HSE run on K4I3Cl [Pm-3m] finished: theoretical widest gap in the density of states around EF = 5.095 eV, theoretical HOMO-LUMO gap = 5.095 eV
HSEsol run on clinopyroxene MgGeO3 [C2/c], (001) surface, 10.3 Å film finished: theoretical electronic band gap = 3.75 eV [observed: bulk MgGeO3 (Pbca): optical gap = 5.68 eV (polycrystal, 295 K, diffuse reflectance)]
r2SCAN+rVV10 run on PtS2 [P-3m1], sheet, 4 layers finished: ionization potential (IP) = 5.95 eV
PBEsol+D3(BJ) run on MgZnSSe [P3m1], (11-20) surface, 8.1 Å film (remark: doubtful: it includes the strain energy of another functional's geometry) finished: E_surf = 0.74 J m⁻²
HSEsol run on wurtzite indium nitride(11-20) surface [P63mc], film 3.6 angstroms in thickness finished: theoretical direct band gap = 2.152 eV [observed: bulk InN (P63mc): band gap = 0.7 eV (300 K, direct)]
DFT-LDA run on CoCuAl2 [Cmmm], (010) surface, 5.6 Å film finished: work function Φ = 4.68 eV
DFT-LDA run on SrCuP [P63/mmc], substitutional Cd on the Cu site, 25% Cd substitution finished: near-Fermi-level density of states (DOS, window half-width ≈ 0.4 eV) = 0.269 states/eV per atom
DFT-LDA run on LaAlO3 [I4/mcm], (100) surface, 8.1 Å film finished: conduction band minimum below the vacuum level = 2.89 eV